Computed values

According to PBE, the (100) face of Sr2ZrTiO6 (space group #87) (11.2 Å slab) has an electron affinity (EA) of 3.12 eV.
According to PBE, a Te_Bi^0 center (next to 1 Se and 5 Te) in a sheet of Bi2Sb2SeTe5 (relative to the pure elements, supercell of 20 atoms) (remark: doubtful: it includes the strain energy of another functional's geometry) has an E_form of 1.14 eV.
At the PBEsol level, a S_Br center in a sheet of LiO4Br (substitution level 1/4) shows an electron affinity (EA) of 8.02 eV.
According to PET-MAD-S 1.6 (machine-learned potential), zinc blende AlAs (space group #216) has a largest normal-mode wavenumber at the simulation cell's Brillouin-zone center of 386.3 1/cm.
According to LDA, Pd5Ni (space group P-3m1) has a density of states N(E) averaged over approximately EF ± 0.2 eV of 1.934 states/eV per atom, a spin polarization near EF of -35.82 % and a largest on-site spin moment of 0.876 μ_B.
According to PBE, alpha-cristobalite SiO2 (space group P41212) has a volume of 15.4 Å³ per atom. As measured, it has a volume of 14.27 Å³/atom (296 K, diffraction).
At the HSE03 level, CdSnO3 (space group R32) shows a calculated largest energy gap near the Fermi level of 1.784 eV and a calculated HOMO-LUMO gap of 1.784 eV. Experimentally, CdSnO3 (Pnma) has a band gap of 3.0 eV (powder).
At the LDA level, the (100) face of NiFe (space group #12) (4.1 Å slab) (remark: doubtful: it includes the strain energy of another functional's geometry) shows a surface energy σ of 2.60 J/m^2.
At the r2SCAN+D3(BJ) level, Sn3ZnO4 (space group #25) shows a harmonic mean of the directional hole effective masses of 0.628 m_0.
According to PBE, Al substituting for Si (site 5 of 6) in Ge2Si3 (space group R3m) (1 in 24) has a substitutional energy of 0.40 eV.
At the MACE-MPA-0 (machine-learned potential) level, Zn2CdHg3Te6 (space group #8) shows a transverse elastic wave velocity in the polycrystal of 1.517 km s⁻¹ and a Debye temperature from elastic wave velocities of 155.6 K.
According to PBE, MgZn2Cd3O6 (space group #8) (remark: doubtful: it includes the strain energy of another functional's geometry) has an enthalpy of mixing ΔH_mix from the P31m end members MgZn5O6 and MgCd5O6 of 5.967 meV per atom.
According to PBE, Zr3Ag (space group #123) (with -1% equibiaxial strain applied parallel to (001)) has a density of states N(E) averaged over approximately EF ± 0.4 eV of 1.279 states/eV per atom.
According to PBE, Nb2AsP (space group #8) has an E_form of -0.86 eV/atom.
At the rVV10 level, HfZrSe2Te2 (space group #10) shows a volume of 28.9 Å³ per atom.
At the LAK level, an Al_Si center in orthorhombic PtSi (12.5% Al-doped) shows a density of states N(E) averaged over approximately EF ± 0.4 eV of 0.205 states/eV per atom.
According to PBEsol, the (10-11) face of PtTe (space group #166) (10.1 Å slab) has a WF of 4.82 eV.
At the rev-vdW-DF2 level, the (010) face of Rb2NiTe2 (space group #71) (8.2 Å slab) shows a calculated minimum vertical band gap of 0.668 eV.
According to rev-vdW-DF2, the (100) face of LiSiNO (space group #29) (7.8 Å slab) (remark: doubtful: it includes the strain energy of another functional's geometry) has a surface energy σ of 1.78 J/m^2.
According to LAK, Cd substituting for Cu in AgCuS (space group Cmcm) (1 in 8) has a calculated largest energy gap near the Fermi level of 0.247 eV and a calculated HOMO-LUMO gap of 0.000 eV. Experimentally, undoped AgCuS (room-temperature orthorhombic (beta), Cmc21) has a band gap of 0.9 eV (optical diffuse reflectance).
At the rev-vdW-DF2 level, a sheet of Mo2SeTe3 (space group Pmn21) (1 layer) (remark: doubtful) shows a valence band maximum below the vacuum level of 4.99 eV.
According to PBE, BiLaO3 (space group #161) has a calculated density of 7.468 g/cm³, an average nearest-neighbor distance of 2.296 Å, a lattice parameter a of 6.301 Å, a c-axis length of 15.36 Å and an average distance from La to its 6 nearest neighbors of 2.455 Å.
According to rSCAN, the (001) surface of Au (space group Fm-3m) (4.1 Å film) has a density of states N(E) averaged over approximately EF ± 0.2 eV of 0.348 states/eV per atom.
At the PBE level, BaCoMnGe2 (space group #43) (remark: doubtful) shows a net spin moment of 0.38 μ_B/atom.